Formula; Space group; Case; Functional; Remark; Volume [Å³/atom]; experimental value
Y2SSe2; P-6m2; -; PBEsol; -; 29.0; -
rock-salt BaTe; Fm-3m; -; MACE-MPA-0 (machine-learned potential); -; 44.4; volume 42.62 Å³/atom (diffraction)
Ag5AuIn2; C222; +0.8% uniaxial strain along [010]; PET-OMat-S (machine-learned potential); -; 19.0; -
hcp Mg; P63/mmc; -1% biaxial strain in the (0001) plane; EAM (force field); -; 22.4; unstrained Mg (P63/mmc): volume 23.79 Å³/atom (diffraction)
ZnSiN2; R3m; -; PET-MAD-S 1.6 (machine-learned potential); -; 10.4; -
NbN; I41md; +1% biaxial strain in the (100) plane; PET-OMat-S (machine-learned potential); -; 11.3; unstrained NbN (Fm-3m): volume 10.57 Å³/atom (diffraction)
ZrNbC2; R-3m; +0.75% uniaxial strain along [0001]; PET-MAD-S 1.6 (machine-learned potential); -; 12.1; -
PdPtSn8; C222; -1.5% uniaxial strain along [100]; LAK; -; 25.8; -
wurtzite BeO; -; -0.8% uniaxial strain along [0001]; Tersoff (force field); -; 7.4; unstrained BeO (P63mc): volume 6.90 Å³/atom (diffraction)
CoCu; P3m1; +0.75% biaxial strain in the (0001) plane; MEAM (force field); -; 11.6; -
Pt3Li; Pm-3m; -; rVV10; -; 15.0; -
MgCu2-type LaAl2; -; at 3 GPa; r²SCAN; -; 21.5; -
Rh; Fm-3m; at 3 GPa; LDA; -; 13.1; Rh (Fm-3m) at ambient pressure: volume 13.75 Å³/atom (diffraction)
CuGe3Te4; Cmmm; -; PBE; -; 25.2; -
CdInS2Br; C2/m; -; PET-OMAD-S (machine-learned potential); -; 23.8; -
Zn3PSb; Cmme; at 16 GPa; LDA; -; 16.4; -
As2Si3O9; P63/m; -; PBE+D3(BJ); -; 13.5; -
ordered Mg0.5Zn0.5O; Cm; -1% uniaxial strain along [100]; rigid-ion Morse (force field); -; 11.8; -
AlB5N6; Amm2; -; GFN1-xTB (tight binding); doubtful: it relaxed to a cell whose proportions differ from the given one's by over 8%; 11.0; -
full-Heusler NbFe2Al; Fm-3m; +1.5% biaxial strain in the (001) plane; PBEsol; -; 12.8; -
MnRhSi; Pnma; -; MACE-MPA-0 (machine-learned potential); -; 13.8; -
Zr3O; R32; -1% uniaxial strain along [11-20]; LDA; -; 17.0; unstrained Zr3O (R-3c): volume 17.83 Å³/atom (diffraction)
Ga2AlAs3; I-4m2; -; PBEsol+D3; -; 22.6; -
ordered GaP0.4As0.6; R3m; -; GFN1-xTB (tight binding); -; 23.4; -
Ta4GeC3; P-43m; -; LDA; -; 15.6; -
TaTiC2; P4/mmm; +0.8% uniaxial strain along [100]; PBE; -; 10.8; -
HfAu2; I4/mmm; -; PBE; -; 18.6; -
Sr2GaTaO6; I4/m; -; PBEsol; -; 12.2; volume 12.27 Å³/atom (298 K, diffraction)
ZrCd3; Pm-3m; -; PBE; -; 21.6; ZrCd3 (P4/mmm): volume 20.99 Å³/atom (diffraction)
olivine-type LiCdPO4; -; -0.75% uniaxial strain along [100]; PET-OMAD-S (machine-learned potential); -; 11.5; unstrained LiCdPO4 (Pna21): volume 11.54 Å³/atom (diffraction)
CuO; P42/mmc; +1.6% biaxial strain in the (001) plane; PET-MAD-S 1.6 (machine-learned potential); -; 10.9; unstrained CuO (C2/c): volume 10.11 Å³/atom (diffraction)
moschelite (HgI); I4/mmm; -; rev-vdW-DF2; -; 35.5; volume 34.92 Å³/atom (150 K, diffraction)